{"compound": "Cd2PI", "space_group": "P3m1, #156", "method": "PET-MAD-S 1.6 (machine-learned potential)", "Voigt–Reuss–Hill shear modulus [GPa]": 9.11, "Hill Young's modulus EH [GPa]": 24.36, "elastic stiffness constant C11 [GPa]": 61.38, "elastic stiffness constant C12 [GPa]": 30.76, "elastic stiffness constant C13 [GPa]": 9.62, "elastic stiffness constant C33 [GPa]": 28.29}
{"compound": "ordered Mg0.5Cd0.5O", "space_group": "Pm, #6", "method": "MACE-MPA-0 (machine-learned potential)", "Voigt–Reuss–Hill shear modulus [GPa]": 29.49, "Hill Young's modulus EH [GPa]": 80.10, "highest phonon frequency at q = 0 for the cell used in the calculation [cm^-1]": 558.5, "Hill-averaged Poisson ratio": 0.358, "polycrystalline longitudinal sound velocity [km s⁻¹]": 5.264, "isotropic aggregate VS [km s⁻¹]": 2.473}
{"compound": "ordered Ba0.5Sr0.5HfO3", "space_group": "Fm-3m, #225", "method": "SevenNet-l3i5 (machine-learned potential)", "Voigt–Reuss–Hill shear modulus [GPa]": 97.89, "Hill Young's modulus EH [GPa]": 244.2, "highest phonon frequency at q = 0 for the cell used in the calculation [cm^-1]": 812.3, "Hill-averaged Poisson ratio": 0.247, "polycrystalline longitudinal sound velocity [km s⁻¹]": 6.132, "isotropic aggregate VS [km s⁻¹]": 3.554}
{"compound": "Sn4S4Te3Se", "space_group": "P3m1", "method": "PET-MAD-S 1.6+D3(BJ) (machine-learned potential)", "Voigt–Reuss–Hill shear modulus [GPa]": 14.72, "Hill Young's modulus EH [GPa]": 38.19, "elastic stiffness constant C11 [GPa]": 83.96, "elastic stiffness constant C12 [GPa]": 38.50, "elastic stiffness constant C13 [GPa]": 14.52, "elastic stiffness constant C33 [GPa]": 29.25}
{"compound": "ordered Sr0.5Ca0.5TiO3", "space_group": "Fm-3m, #225", "method": "PBEsol", "Voigt–Reuss–Hill shear modulus [GPa]": 114.8, "Hill Young's modulus EH [GPa]": 286.1}
{"compound": "ordered GeS0.25Se0.5Te0.25", "space_group": "Pm, #6", "method": "LDA", "Voigt–Reuss–Hill shear modulus [GPa]": 24.53, "Hill Young's modulus EH [GPa]": 62.22, "Hill-averaged Poisson ratio": 0.268}
{"compound": "ScGe2NbO8", "space_group": "I-4m2, #119", "method": "MACE-MPA-0+D3(BJ) (machine-learned potential)", "Voigt–Reuss–Hill shear modulus [GPa]": 72.13, "Hill Young's modulus EH [GPa]": 193.3, "elastic stiffness constant C11 [GPa]": 334.3, "elastic stiffness constant C12 [GPa]": 86.74, "elastic stiffness constant C13 [GPa]": 140.5, "elastic stiffness constant C33 [GPa]": 437.6}
{"compound": "rock-salt NaBr", "space_group": "Fm-3m, #225", "method": "PBEsol", "Voigt–Reuss–Hill shear modulus [GPa]": 12.51, "Hill Young's modulus EH [GPa]": 31.60, "elastic stiffness constant C11 [GPa]": 47.12, "elastic stiffness constant C12 [GPa]": 9.74, "elastic stiffness constant C44 [GPa]": 9.51, "Hill-averaged Poisson ratio": 0.263, "experimental value": "shear modulus = 11.6 GPa, Young's modulus = 29 GPa, C11 = 38.7 GPa (rock-salt, single crystal, 293 K), C12 = 10.01 GPa (300 K), C44 = 9.7 GPa (rock-salt, single crystal, 293 K), Poisson's ratio = 0.26 (cubic, polycrystal, 293 K)"}
{"compound": "Sc4AlN5", "space_group": "Immm", "method": "PET-OMAD-S (machine-learned potential)", "Voigt–Reuss–Hill shear modulus [GPa]": 159.2, "Hill Young's modulus EH [GPa]": 381.3, "Hill-averaged Poisson ratio": 0.197, "polycrystalline longitudinal sound velocity [km s⁻¹]": 9.874, "isotropic aggregate VS [km s⁻¹]": 6.064, "Debye temperature derived from elastic moduli [K]": 906.6}
{"compound": "In3AlGa2N6 (indium aluminum gallium nitride)", "space_group": "C2/m, #12", "method": "PBE", "Voigt–Reuss–Hill shear modulus [GPa]": 96.12, "Hill Young's modulus EH [GPa]": 245.8, "highest phonon frequency at q = 0 for the cell used in the calculation [cm^-1]": 557.6, "energy relative to the composition-weighted average of InAlN2 and InGaN2 in their R-3m forms [meV atom⁻¹]": 3.996}
{"compound": "intermetallic FeCoNi", "space_group": "P2/m, #10", "method": "SevenNet-l3i5 (machine-learned potential)", "Voigt–Reuss–Hill shear modulus [GPa]": 67.49, "Hill Young's modulus EH [GPa]": 177.3, "experimental value": "FeCoNi (Fm-3m): shear modulus = 60 GPa (polycrystal); FeCoNi (fcc, Fm-3m): Young's modulus = 162.3 GPa (tensile test)"}
{"compound": "intermetallic TaCo2Al", "space_group": "P4/mmm, #123", "method": "PET-OMat-S (machine-learned potential)", "Voigt–Reuss–Hill shear modulus [GPa]": 80.91, "Hill Young's modulus EH [GPa]": 212.6, "elastic stiffness constant C11 [GPa]": 276.5, "elastic stiffness constant C12 [GPa]": 136.3, "elastic stiffness constant C13 [GPa]": 152.3, "elastic stiffness constant C33 [GPa]": 281.1}
{"compound": "BaCuO3 (barium copper oxide)", "space_group": "P63/mmc, #194", "method": "SevenNet-0 (machine-learned potential)", "Voigt–Reuss–Hill shear modulus [GPa]": 19.81, "Hill Young's modulus EH [GPa]": 54.87, "elastic stiffness constant C11 [GPa]": 143.0, "elastic stiffness constant C12 [GPa]": 67.79, "elastic stiffness constant C13 [GPa]": 41.07, "elastic stiffness constant C33 [GPa]": 133.1}
{"compound": "TaVTe5Se3", "space_group": "P1, #1", "method": "PET-OMat-S (machine-learned potential)", "Voigt–Reuss–Hill shear modulus [GPa]": 20.96, "Hill Young's modulus EH [GPa]": 53.10, "highest phonon frequency at q = 0 for the cell used in the calculation [cm^-1]": 259.8, "energy relative to the composition-weighted average of TaVTe8 and TaVSe8 in their P422 forms [meV atom⁻¹]": -11.97}
{"compound": "YSc2In2N5", "space_group": "R-3m", "method": "PET-OMAD-S (machine-learned potential)", "Voigt–Reuss–Hill shear modulus [GPa]": 110.6, "Hill Young's modulus EH [GPa]": 274.9, "elastic stiffness constant C11 [GPa]": 339.9, "elastic stiffness constant C12 [GPa]": 106.6, "elastic stiffness constant C13 [GPa]": 92.90, "elastic stiffness constant C33 [GPa]": 339.3}
{"compound": "Bi2Sb4Se6Te3", "space_group": "C2/m", "method": "PET-MAD-S 1.6+D3(BJ) (machine-learned potential)", "Voigt–Reuss–Hill shear modulus [GPa]": 18.49, "Hill Young's modulus EH [GPa]": 47.29, "Hill-averaged Poisson ratio": 0.279}
{"compound": "Sn2S3Te", "space_group": "R-3m", "method": "PBEsol", "remark": "doubtful", "Voigt–Reuss–Hill shear modulus [GPa]": 13.59, "Hill Young's modulus EH [GPa]": 36.40, "elastic stiffness constant C11 [GPa]": 48.97, "elastic stiffness constant C12 [GPa]": 34.43, "elastic stiffness constant C13 [GPa]": 23.77, "elastic stiffness constant C33 [GPa]": 81.69}
{"compound": "CaMgRb2F6 (calcium magnesium rubidium fluoride)", "space_group": "Fm-3m, #225", "method": "PET-MAD-S 1.6+D3(BJ) (machine-learned potential)", "Voigt–Reuss–Hill shear modulus [GPa]": 35.56, "Hill Young's modulus EH [GPa]": 90.47, "highest phonon frequency at q = 0 for the cell used in the calculation [cm^-1]": 488.2, "Hill-averaged Poisson ratio": 0.272, "polycrystalline longitudinal sound velocity [km s⁻¹]": 5.433, "isotropic aggregate VS [km s⁻¹]": 3.041}
{"compound": "ordered AlP0.25As0.75", "space_group": "Amm2, #38", "method": "SevenNet-l3i5 (machine-learned potential)", "Voigt–Reuss–Hill shear modulus [GPa]": 32.78, "Hill Young's modulus EH [GPa]": 85.34, "highest phonon frequency at q = 0 for the cell used in the calculation [cm^-1]": 390.1, "Hill-averaged Poisson ratio": 0.301, "empirically estimated Vickers hardness [GPa]": 4.950, "polycrystalline longitudinal sound velocity [km s⁻¹]": 5.893}
{"compound": "CsRbTeSe4", "space_group": "Cm, #8", "method": "SevenNet-0 (machine-learned potential)", "remark": "doubtful: it relaxed to a cell whose proportions differ from the given one's by over 8%", "Voigt–Reuss–Hill shear modulus [GPa]": 3.89, "Hill Young's modulus EH [GPa]": 10.32, "highest phonon frequency at q = 0 for the cell used in the calculation [cm^-1]": 217.3, "Hill-averaged Poisson ratio": 0.325, "polycrystalline longitudinal sound velocity [km s⁻¹]": 1.886, "isotropic aggregate VS [km s⁻¹]": 0.960}
{"compound": "ScBiSb2Te6", "space_group": "Pm, #6", "method": "PET-OMAD-S+D3(BJ) (machine-learned potential)", "Voigt–Reuss–Hill shear modulus [GPa]": 23.21, "Hill Young's modulus EH [GPa]": 59.13, "Hill-averaged Poisson ratio": 0.274}
{"compound": "ordered Si0.5Ge0.5O2", "space_group": "C2221, #20", "method": "PBE+D3(BJ)", "Voigt–Reuss–Hill shear modulus [GPa]": 27.99, "Hill Young's modulus EH [GPa]": 55.48}
{"compound": "ordered YHfZr0.5Ti1.5", "space_group": "Fmm2, #42", "method": "PET-OMat-S (machine-learned potential)", "Voigt–Reuss–Hill shear modulus [GPa]": 37.49, "Hill Young's modulus EH [GPa]": 95.14, "highest phonon frequency at q = 0 for the cell used in the calculation [cm^-1]": 216.3, "energy relative to the composition-weighted average of YHfZr2 and YHfTi2 in their Pmm2 forms [meV atom⁻¹]": -6.267}
{"compound": "Ge5Si7", "space_group": "R3", "method": "PBEsol", "Voigt–Reuss–Hill shear modulus [GPa]": 56.24, "Hill Young's modulus EH [GPa]": 137.9, "elastic stiffness constant C11 [GPa]": 169.3, "elastic stiffness constant C12 [GPa]": 47.57}
{"compound": "WTiS4", "space_group": "Imma", "method": "PET-OMAD-S (machine-learned potential)", "Voigt–Reuss–Hill shear modulus [GPa]": 37.93, "Hill Young's modulus EH [GPa]": 96.01, "highest phonon frequency at q = 0 for the cell used in the calculation [cm^-1]": 381.6, "Hill-averaged Poisson ratio": 0.266, "polycrystalline longitudinal sound velocity [km s⁻¹]": 4.562, "isotropic aggregate VS [km s⁻¹]": 2.577}
{"compound": "Ga6P5N", "space_group": "Cm, #8", "method": "PBEsol", "Voigt–Reuss–Hill shear modulus [GPa]": 53.45, "Hill Young's modulus EH [GPa]": 132.5, "highest phonon frequency at q = 0 for the cell used in the calculation [cm^-1]": 627.1, "energy relative to the composition-weighted average of GaP and GaN in their R-3m forms [meV atom⁻¹]": 19.90}
{"compound": "intermetallic PdNi", "space_group": "C2/m, #12", "method": "EAM (force field)", "Voigt–Reuss–Hill shear modulus [GPa]": 44.42, "Hill Young's modulus EH [GPa]": 121.7, "Hill-averaged Poisson ratio": 0.369, "polycrystalline longitudinal sound velocity [km s⁻¹]": 4.528, "isotropic aggregate VS [km s⁻¹]": 2.062, "Debye temperature derived from elastic moduli [K]": 293.4}
{"compound": "intermetallic Fe2RhCo", "space_group": "Cmcm, #63", "method": "MACE-MPA-0 (machine-learned potential)", "Voigt–Reuss–Hill shear modulus [GPa]": 83.20, "Hill Young's modulus EH [GPa]": 220.2}
{"compound": "BiSbTe2Se", "space_group": "R3m", "method": "PBE+D3(BJ)", "Voigt–Reuss–Hill shear modulus [GPa]": 24.85, "Hill Young's modulus EH [GPa]": 61.80, "elastic stiffness constant C11 [GPa]": 81.91, "elastic stiffness constant C12 [GPa]": 21.28, "elastic stiffness constant C13 [GPa]": 27.78, "elastic stiffness constant C33 [GPa]": 50.54}
{"compound": "ordered GaP0.25As0.5Sb0.25", "space_group": "Pmm2, #25", "method": "MACE-MPA-0 (machine-learned potential)", "Voigt–Reuss–Hill shear modulus [GPa]": 32.57, "Hill Young's modulus EH [GPa]": 82.99, "highest phonon frequency at q = 0 for the cell used in the calculation [cm^-1]": 330.2, "Hill-averaged Poisson ratio": 0.274, "empirically estimated Vickers hardness [GPa]": 4.918, "polycrystalline longitudinal sound velocity [km s⁻¹]": 4.587}
{"compound": "TiZr2NbO8 (titanium zirconium niobium oxide)", "space_group": "Pmmm, #47", "method": "MACE-MPA-0 (machine-learned potential)", "Voigt–Reuss–Hill shear modulus [GPa]": 83.72, "Hill Young's modulus EH [GPa]": 221.2, "highest phonon frequency at q = 0 for the cell used in the calculation [cm^-1]": 742.4, "Hill-averaged Poisson ratio": 0.321, "polycrystalline longitudinal sound velocity [km s⁻¹]": 7.952, "isotropic aggregate VS [km s⁻¹]": 4.084}
{"compound": "GaSb (gallium antimonide)", "method": "PET-OMat-S (machine-learned potential)", "Voigt–Reuss–Hill shear modulus [GPa]": 30.31, "Hill Young's modulus EH [GPa]": 74.47, "elastic stiffness constant C11 [GPa]": 74.48, "elastic stiffness constant C12 [GPa]": 31.29, "elastic stiffness constant C44 [GPa]": 38.05, "Hill-averaged Poisson ratio": 0.228, "experimental value": "shear modulus = 35.4 GPa (zincblende, isotropic polycrystal average), Young's modulus = 76 GPa (sphalerite), C11 = 88.3 GPa, C12 = 40.33 GPa (cubic, single crystal, 298 K), C44 = 43.22 GPa (single crystal, 300 K), Poisson's ratio = 0.248 (isotropic average of measured elastic constants)"}